We ran DFT-PBEsol on Co4SiGe3 in R3 (under +1% of biaxial strain in the (0001) plane ({111} on the underlying cubic axes)) and found that its calculated E_LUMO − E_HOMO is 0.000 eV.

We ran DFT-r2SCAN on orthorhombic Fe₃Ir₄In in Pmmm, no. 47 and found that its magnetization M is 1.66 μB/atom.

We ran DFT-r2SCAN on the (11-20) surface of RuRh in R-3m (4.0 Å film) and found that its electronic density of states near the Fermi level (within about 0.2 eV) is 1.477 states/eV per atom.

We ran DFT-PBE on a neutral V_Ge center (site 1 of 2) in tetragonal ordered Hf₀.₅Zr₀.₅GeO₄ in I-4, no. 82 (24 atoms per supercell) and found that its calculated widest band gap in the vicinity of the Fermi level is 3.132 eV and its calculated E_LUMO − E_HOMO is 0.439 eV.

As measured, bulk ZnIn2S4 (R3m) has a band gap of 2.99 eV (single crystal, 91 K, optical absorption). We ran rev-vdW-DF2 on a sheet of rhombohedral ZnIn2S4 in R3m (1 layer) and found that its calculated bandgap is 0.00 eV.

We ran vdW-DF-cx on a Ta_W center (site 2 of 4) in monoclinic ordered WS₁.₂₅Se₀.₂₅Te₀.₅ in Cm, no. 8 (Ta doping level: 12.5%) and found that its calculated widest band gap in the vicinity of the Fermi level is 0.376 eV and its calculated E_LUMO − E_HOMO is 0.000 eV.

We ran MACE-MPA-0 (machine-learned potential) on Cl substituting for O (next to 1 Ti and 2 Zr) in ZrTiO4 in Pmc21 (1 in 16) (remark: doubtful) and found that its substitutional energy is 2.85 eV.

When monoclinic Hf₅N₅S₂ in C2/m, no. 12 is calculated with DFT-PBE, the electronic density of states near the Fermi level (within about 0.4 eV) is 0.099 states/eV per atom.

In the lab, undoped CdSnO3 (perovskite) shows a band gap of 3.0 eV. When a neutral V_Sn center in monoclinic cadmium metastannate in C2/m, no. 12 (30 atoms per supercell) is calculated with WC, the calculated widest band gap in the vicinity of the Fermi level is 0.345 eV and the calculated E_LUMO − E_HOMO is 0.000 eV.

We ran DFT-PBE on tetragonal BiCuSeO in P4/nmm, no. 129 and found that its atomic volume is 17.8 A^3/atom.

When a Ga_Ge center (site 2 of 4) in tetragonal Ge₃C in P-4m2, no. 115 (Ga doping level: 8.33%) is calculated with GFN1-xTB (tight binding), the electronic density of states near the Fermi level (within about 0.4 eV) is 0.141 states/eV per atom.

We ran PBEsol+D3(BJ) on the trigonal SnGe₂ (10-11) surface in P-3m1, no. 164 (6.9 Å film with H-terminated surfaces) and found that its IP is 4.53 eV.

In the lab, LaAlO3 (R-3c) shows a band gap of 5.6 eV (single crystal, optical measurement). We ran GW (G0W0@PBE) on rhombohedral perovskite LAO and found that its calculated bandgap is 5.94 eV.

When CuPt-ordered In₀.₅Ga₀.₅Sb is calculated with DFT-PBEsol, the atomic volume is 31.6 A^3/atom.

We ran DFT-PBEsol on a neutral O interstitial in Pb2TiNbO6 in P4/mmm (30-atom cell, from the pure elements) and found that its defect formation enthalpy ΔHf is -1.85 eV.

We ran DFT-PBEsol on rhombohedral GaB₃Sb₃P in R3m, no. 160 (remark: doubtful: the k-mesh, or the interpolation on it, may be too coarse) and found that its Debye temperature (elastic) is 418.9 K.

We ran RPBE on the trigonal ordered Mg₀.₅Cd₀.₅Se₀.₇₅Te₀.₂₅ (11-20) surface in P3m1, no. 156 (8.8 Å slab) and found that its IP is 5.80 eV.

In experiments on undoped SiO2 (amorphous, fused silica), the band gap is 9.0 eV (298 K). We ran HSE06@PBE on a neutral V_O center (site 8 of 8) in triclinic silicon dioxide in P1, no. 1 (24 atoms per supercell) and found that its calculated widest band gap in the vicinity of the Fermi level is 6.027 eV and its calculated E_LUMO − E_HOMO is 6.027 eV.

We ran AM05 on the trigonal In₂GaSb₃ (11-20) surface in P3m1, no. 156 (4.5 Å slab) and found that its EA is 3.51 eV.

In experiments on TiO2 (P42/mnm), the ionisation energy is 7.36 eV (single crystal, (001) face, photoelectron spectroscopy). We ran DFT-PBEsol on the orthorhombic titania (001) surface in Pnma, no. 62 (9.0 Å slab) and found that its IP is 6.65 eV.

We ran DFT-PBEsol on Pd in Fm-3m (remark: doubtful) and found that its electronic density of states near the Fermi level (within about 0.4 eV) is 1.633 states/eV per atom.

Measurements on In0.5Al0.5N (alloy, wurtzite, P63mc) find an optical gap of 2.56 eV (film, sputtered on sapphire, degenerate n-type 10^20-10^21 cm-3, Burstein-Moss shifted). We ran HSE06@PBE on rhombohedral ordered In₀.₅Al₀.₅N in R3m, no. 160 and found that its calculated minimum direct energy gap is 1.905 eV.

When PbCdTeSO6 in Pm is calculated with DFT-PBEsol (remark: doubtful: the cell and its end members may not have kept one structure), the enthalpy of mixing ΔH_mix from the Pm end members PbCdS₂O₆ and PbCdTe₂O₆ is 2.781 meV/atom.

When the monoclinic GaAlO₃ (100) surface (5.8 Å slab) is calculated with SevenNet-0 (machine-learned potential), the E_surf is 0.56 J m-2.

We ran rev-vdW-DF2 on a sheet of MnFeP2S6 in C2 (2 layers) and found that its WF is 5.33 eV.

When the rhombohedral MgNiO₂ (11-20) surface in R-3m, no. 166 (4.5 Å slab) is calculated with DFT-PBE, the largest atomic spin magnetic moment is 1.220 μ_B.

We ran AM05 on cubic spinel zinc indate and found that its longitudinal sound velocity vl (polycrystalline) is 5.828 km/s, its polycrystalline transverse sound velocity is 2.970 km/s and its Debye temperature (elastic) is 421.8 K.

We ran DFT-PBEsol on the (110) surface of Heusler LiPd2Ge in Fm-3m (8.5 Å film) and found that its E_surf is 1.00 J m-2.

When the (010) surface of AlTaN2O in Cc (6.1 Å film) is calculated with DFT-r2SCAN (remark: doubtful: it includes the strain energy of another functional's geometry), the E_surf is 1.71 J m-2.

When rhombohedral RuIrSi₄ in R-3m, no. 166 is calculated with DFT (LDA), the electronic density of states near the Fermi level (within about 0.2 eV) is 0.407 states/eV per atom.

When Sb substituting for Si (site 1 of 2) in SnSi3O8 in C2/m (1 in 9) is calculated with DFT-PBE, the unit-cell parameter a is 8.904 Å, the b is 5.808 Å, the unit-cell edge length c is 4.455 Å, the average distance from the impurity site to the 6 nearest atoms is 2.067 Å and the atomic volume change ΔΩ/Ω0 is 5.805 %.

We ran DFT-PBEsol on rocksalt magnesium selenide in Fm-3m, no. 225 and found that its atomic volume is 20.2 A^3/atom.